Experiment gives SnS2 (CdI2 type (C6), P-3m1) a smallest direct gap of 2.88 eV (direct transition, optical absorption). GW (G₀W₀@r²SCAN) predicts that 4H-SnS2 (#186) has a theoretical minimum direct band gap of 2.776 eV.
r²SCANh+SOC predicts that cubic CdO2 (under biaxial strain of -1.2% in the (110) plane) has a theoretical minimum direct band gap of 2.885 eV, an E_strained − E_unstrained of 1.916 meV/atom and an average in-plane normal stress (+ tensile, − compressive) of -2.054 GPa.
HSE predicts that NaLaRuH6 (F-43m) has a theoretical minimum direct band gap of 3.878 eV.
PBE0 gives Ag2Cu2TiSe4 (#121) (using the Ag2Cu2TiS4 cell parameters) a theoretical minimum direct band gap of 3.144 eV.
DFT-LDA gives Tl2MoO2S2 (C2/c) a theoretical minimum direct band gap of 2.190 eV.
HSE gives RbKMg2Sb2 (#99) a theoretical minimum direct band gap of 1.796 eV.
In experiments on SrO (NaCl type, Fm-3m), the smallest direct gap is 5.79 eV (single crystal, 2 K, direct gap at X point). GGA-PBEsol predicts that zinc blende SrO has a theoretical minimum direct band gap of 3.364 eV.
PBEsol+SOC gives Na2AuBr (#225) a theoretical minimum direct band gap of 0.976 eV.
DD-RSH-CAM predicts that In5Ga2P5As2 (#160) (3 GPa) has a theoretical minimum direct band gap of 1.089 eV.
M06 gives CdGaAlSe3Te (#1) (using the CdInAlSe3Te cell parameters) a theoretical minimum direct band gap of 2.791 eV.
r²SCANh predicts that MgSO4 (Pmn21) has a theoretical minimum direct band gap of 7.864 eV.
mBJ gives K2TaNbO6 (#44) a theoretical minimum direct band gap of 3.150 eV.
HSE predicts that SrCdBiF (#129) has a theoretical minimum direct band gap of 0.928 eV.
evGW0@r²SCAN predicts that LaAuSO2 (P21) (-1.2% biaxial strain in the (001) plane) has a theoretical minimum direct band gap of 3.273 eV.
GGA-PBEsol predicts that MoW3O12 (Pm) (+1.6% biaxial strain in the (001) plane) has a theoretical minimum direct band gap of 0.756 eV.
DD-PBE0 gives HgZn2Te3 (#156) a theoretical minimum direct band gap of 0.768 eV.
HSE predicts that isokite (CaMgPO4F) (shear strain of +3.38% between the [100] and [010] directions) has a theoretical minimum direct band gap of 7.711 eV.
rev-vdW-DF2 predicts that YMoN3 (#63) has a theoretical minimum direct band gap of 0.900 eV.
MS1 gives RbKLi2Se2 (#99) a theoretical minimum direct band gap of 3.214 eV.
revM11 gives Ba2LaNbO6 (I4/m) (+1.6% uniaxial strain along [100]) a theoretical minimum direct band gap of 10.27 eV.
GGA-PBEsol predicts that Y3NbO7 (Cmcm) has a theoretical minimum direct band gap of 2.984 eV.
GGA-PBEsol gives ScGaAl2N4 (#65) (uniaxially strained by +0.75% along [100]) a theoretical minimum direct band gap of 2.204 eV.
ωB97X predicts that SrCaBr4 (#65) (using the SrCaCl4 cell parameters) has a theoretical minimum direct band gap of 10.46 eV.
HSE06+D3 predicts that SiH3Br (Cmc21) (at 3 GPa) has a theoretical minimum direct band gap of 5.880 eV.
r²SCAN+rVV10+SOC predicts that Mg2Zn3S4Te (R3m) (+1.5% biaxial strain in the (0001) plane) has a theoretical minimum direct band gap of 0.463 eV.
MGGAC gives AgAl3Bi2Te2 (P-4m2) a theoretical minimum direct band gap of 1.310 eV.
In the lab, Ba2YTaO6 (Fm-3m) shows a band gap of 4.6 eV (powder, diffuse reflectance). DD-r²SCANH predicts that tetragonal Ba2YTaO6 has a theoretical minimum direct band gap of 6.103 eV.
HSE06+D3 predicts that 1T-PtS2 (P-3m1) (+0.75% shear strain between [1-100] and [0001]) has a theoretical minimum direct band gap of 1.670 eV, an E_strained − E_unstrained of 0.072 meV/atom and a σ_shear of 0.166 GPa.
HSE predicts that InGa3AlAs5 (Imm2) has a theoretical minimum direct band gap of 1.245 eV.
EV93 predicts that Mg2Zn3CdS2Se4 (#1) (-4.5% biaxial strain in (100), no Poisson relaxation) has a theoretical minimum direct band gap of 2.711 eV.
GGA-PBEsol predicts that GaAl3P3Sb (#8) (1 GPa) has a theoretical minimum direct band gap of 0.291 eV.
r²SCAN50 predicts that GaAlAsSb (#25) (3 GPa) has a theoretical minimum direct band gap of 3.175 eV.